DFT results

* trigonal Te in P3121, No. 152, -1% biaxial strain in the (0001) plane: DFT-LDA (remark: without LO-TO splitting) highest-frequency Γ mode without LO–TO splitting 123 cm-1; vs experiment: unstrained Te (P3221): highest zone-centre phonon = 142 cm⁻¹ (Raman)